DFT results

Compound; Symmetry; System; Functional; Remark; Result; lab value
PbGa; I-4m2; -; GGA-PBE; -; E_f 0.17 eV atom⁻¹; -
HfSSe; -; free-standing 2D crystal; HSE; -; E_vac − E_CBM 4.83 eV; -
HfZr2O6; Immm; -; HSE06@PBE; -; calculated lowest direct bandgap 5.571 eV; -
ordered Hf0.25Zr0.75O2; P-4m2; -2.4% uniaxial strain along [001], other dimensions held; GGA-PBE; -; "mean distance to the closest neighbouring atom 2.082 angstrom; distance from hafnium to the closest atom in its first coordination shell 2.082 angstrom; largest Hf–ligand distance in the first coordination shell 2.082 angstrom"; -
anatase-type tin(IV) oxide; -; -4.5% biaxial strain in the (100) plane; PET-OMAD-S (machine-learned potential); -; volume 12.9 A^3/atom; unstrained SnO2 (P42/mnm): volume 11.91 Å³/atom (diffraction)
MoSSe; P6_3mc; -0.8% uniaxial strain along [1-100]; TASK; doubtful; effective mass of electrons 0.56 m_e; -
MgSnO2; Pmm2; Pmm2 order with 67% unlike pairs; LDA; -; E_f -2.00 eV atom⁻¹; -
ZrSiC2; Pm; -; r²SCAN; -; calculated E_gap 0.00 eV; -
3C-SiC; F-43m; +1.5% biaxial strain in the (110) plane; PET-OMAD-S (machine-learned potential); -; "E(ε) − E(0) 7.476 meV atom⁻¹; mean in-plane normal stress in the tension-positive convention 7.574 GPa"; -
ZrCrN2; P4/mmm; +2.25% biaxial strain in the (001) plane; LDA; -; magnetization M 0.73 μ_B/atom; -
Y3Fe8Ga3Sn; P6_3mc; -; GGA-PBE; -; volume 16.2 A^3/atom; -
ordered Ge0.5Sn0.5S0.75Se0.25; Pm; at 4 GPa; GGA-PBEsol; -; "lattice constant a 6.684 angstrom; b-axis lattice constant 3.866 angstrom; unit-cell edge length c 6.809 angstrom; density 5.577 g/cc; mean distance to the closest neighbouring atom 2.653 angstrom; distance from sulfur to the closest atom in its first coordination shell 2.541 angstrom"; -
Al4P3N; P-43m; -; HSE; -; calculated lowest direct bandgap 1.398 eV; -
TaSi; Cmmm; -; LDA; without LO-TO splitting; highest phonon wavenumber at q = 0 (without LO–TO splitting) 404 1/cm; -
NiCu; P-3m1; on the lattice of NiPt; GGA-PBE; -; "density of electronic states g(E) within roughly 0.2 eV on either side of the Fermi level 1.286 states/eV per atom; avg. Fermi velocity vF 2.359 10⁵ m/s; spin polarisation near the Fermi level -68.70 %; maximum site-projected spin moment 0.607 μ_B"; -
YBO3; Pm-3m; -; GGA-PBEsol; -; "density 6.001 g/cc; mean distance to the closest neighbouring atom 1.865 angstrom; lattice constant a 3.445 angstrom; average distance from the B site to its 6 nearest neighbors 1.722 angstrom"; -